DFT results

PBE0 gives orthorhombic C3 S2 (No. 64) a calculated bandgap of 3.6 eV. TM gives rhombohedral C1 Cu1 N2 (No. 166) (-4.5% uniaxial strain along [0001], other dimensions held) a calculated bandgap of 0.0 eV. DD-r2SCANH gives cubic Ne (No. 225) a calculated bandgap of 22.7 eV. Experiment gives Ne (Fm-3m) a band gap of 21.58 eV (at an unstated temperature, by optical transmission, on a film). DD-RSH-CAM gives CuAlS2 (P-4m2) a calculated bandgap of 3.4 eV. Measurements on CuAlS2 (chalcopyrite, I-42d) find a band gap of 3.5 eV (direct). HSE03 predicts that trigonal Co3 Pd2 Pt3 (No. 156) has a calculated bandgap of 0.0 eV. r2SCAN+D3(BJ) predicts that trigonal I2 O3 S2 Sn1 (No. 152) has a calculated bandgap of 1.2 eV. LAK predicts that tetragonal Ba2 Ge1 O6 Ta1 (No. 123) has a calculated bandgap of 0.0 eV. GW (G0W0 from PBE) predicts that galena (PbS) (-0.5% biaxial strain in the (110) plane) has a calculated bandgap of 0.7 eV. When unstrained PbS (cubic, Fm-3m) is measured, the band gap is 0.41 eV (298 K).